Calculated properties

MoTiSr₂O₆ in No. 87, under uniaxial strain of -3% in the [100] direction
functional: PBE
remark: doubtful
net spin moment: 0.0 Bohr magnetons per atom

ZrCo₂SrO₆ in No. 123
functional: PBEsol
atomic volume: 10 Å^3/atom

W2CoPt in Pmm2, at 2 GPa
functional: r²SCAN
lattice parameter along the a axis: 2.694 angstrom
cell length b: 4.363 angstrom
cell length c: 4.805 angstrom
ρ_calc: 18.28 g cm⁻³
mean nearest-neighbour distance: 2.678 angstrom
d_min(Co–first shell): 2.665 angstrom

CeAsS in No. 129
functional: r²SCAN
remark: doubtful: the cells may be in different spin or electronic states, so their differences needn't come from the stated change
net spin moment: 0.2 Bohr magnetons per atom

Li2GeO3 in Cmc21
functional: rigid-ion Morse (force field)
atomic volume: 11 Å^3/atom
expt.: volume 10.66 Å³/atom (diffraction)

SrGeTeS₆ in No. 163
functional: PET-OMAD-S (machine-learned potential)
S-wave velocity of the polycrystalline material: 2.226 km/s
Debye characteristic temperature from elastic data: 256.4 K

KTlAs₂F₁₂ in No. 2
functional: PET-MAD-S 1.6 (machine-learned potential)
K0: 20 GPa

HfSSe, 2D slab
functional: PBE
conduction band minimum below the vacuum level: 5.0 eV

W2Mo in P-3m1, -1.5% biaxial strain in the (0001) plane
functional: EAM (force field)
strain energy: 11.77 meV per atom
average in-plane normal stress (+ tensile, − compressive): -7.988 GPa

AlGa₂BN₄ in No. 6
functional: SevenNet-l3i5 (machine-learned potential)
remark: without LO-TO splitting
highest optical phonon frequency at Γ: 866 cm^-1

HfZrO4 in P-4m2
functional: GW (G₀W₀@LDA)
calculated VBM–CBM gap: 6.1 eV

h-BN in P63/mmc, +3% uniaxial strain along [1-100]
functional: rev-vdW-DF2
atomic volume: 9 Å^3/atom
expt.: unstrained BN (P63/mmc): volume 9.04 Å³/atom (diffraction)

Sn₅Ge₃Si₄ in No. 156
functional: PET-OMat-S (machine-learned potential)
lowest zone-centre optic mode frequency (negative when imaginary): 29.22 cm^-1

BiBr in No. 12, constrained to the BiI lattice
functional: r2SCAN+D3(BJ)
mean nearest-neighbour distance: 2.968 angstrom
mean bond length between the Br site and its 2 nearest neighbours: 2.948 angstrom

TaYBr₂Cl₆ in No. 1
functional: PBE+D3(BJ)
longest Br–neighbour distance in the first coordination sphere: 2.610 angstrom

Pt₃Zr₂S₂Se₈ in No. 164, under uniaxial strain of +2.4% in the [112̄0] direction
functional: PBE+D3(BJ)
lattice parameter along the a axis: 3.722 angstrom
cell length c: 26.68 angstrom
ρ_calc: 7.482 g cm⁻³
mean nearest-neighbour distance: 2.547 angstrom
d_min(Pt–first shell): 2.504 angstrom
longest Pt–neighbour distance in the first coordination sphere: 2.529 angstrom

Ga₂MnTi in No. 65, under biaxial strain of +2.25% in the (001) plane
functional: PBEsol
net spin moment: 0.6 Bohr magnetons per atom

Cd2Zn3Se4Te in Imm2, +3% biaxial strain in the (001) plane, other dimensions held
functional: revPBE
average electron effective mass: 0.06 m_e

Ga4TeSe2S in P3m1
functional: PBE+D3(BJ)
C13: 10.63 GPa
C33: 36.98 GPa
C44: 9.96 GPa
Poisson's ratio (Hill): 0.242

Fe6GaSn in P-6m2
functional: PBEsol
calculated VBM–CBM gap: 0.0 eV

Bi₃Ga₂In in No. 119, under biaxial strain of +3% in the (001) plane
functional: PBE
lattice parameter along the a axis: 4.792 angstrom
cell length c: 19.14 angstrom
ρ_calc: 6.658 g cm⁻³
mean nearest-neighbour distance: 2.859 angstrom
d_min(In–first shell): 2.958 angstrom
longest In–neighbour distance in the first coordination sphere: 2.958 angstrom

ordered Sn₀.₂₅Ge₀.₇₅O₂ in No. 3, under uniaxial strain of -2% in the [001] direction
functional: r²SCAN
strain energy: 4.487 meV per atom
uniaxial stress σ (positive in tension): -7.002 GPa

body-centered cubic Nb
functional: PBE
ρ_calc: 8.532 g cm⁻³
mean nearest-neighbour distance: 2.864 angstrom
lattice parameter along the a axis: 3.307 angstrom
mean bond length between the Nb site and its 8 nearest neighbours: 2.864 angstrom
expt.: density 8.59 g/cm³, a = 3.294 Å (bcc, 293 K, X-ray diffraction)

open-framework Si (Si24) in Cmcm, -2.4% uniaxial strain along [010]
functional: MACE-MPA-0 (machine-learned potential)
strain energy: 6.019 meV per atom
uniaxial stress σ (positive in tension): -3.637 GPa

ScB₇N₈ in No. 8, under uniaxial strain of +3% in the [010] direction
functional: LDA
average electron effective mass: 1.06 m_e

Ru5Ir in P-6m2, +2.4% uniaxial strain along [1-100], other dimensions held
functional: PBEsol
mean nearest-neighbour distance: 2.633 angstrom
d_min(Ru–first shell): 2.619 angstrom
longest Ru–neighbour distance in the first coordination sphere: 2.745 angstrom

Heusler SnFe₂Ti in No. 225, under biaxial strain of -1.5% in the (001) plane
functional: PW91
remark: doubtful
DOS within ~0.2 eV of EF: 0.125 states/eV per atom

Zn₂HgCd₃S₆ in No. 8
functional: PET-OMat-S (machine-learned potential)
remark: without LO-TO splitting
highest optical phonon frequency at Γ: 297 cm^-1

rhombohedral FeBiO₃ in No. 161
functional: vdW-DF-C09
max. atomic spin moment ms: 3.647 μB
expt.: ordered moment 3.75 μB (R3c, for Fe)

NiSbSe4 in P2/m
functional: TPSS
DOS within ~0.2 eV of EF: 0.468 states/eV per atom

Al₇Mg in No. 166
functional: LDA
density of states at the Fermi energy: 0.387 states/eV per atom

Ti₃NbO₈ in No. 12
functional: LDA
max. atomic spin moment ms: 0.000 μB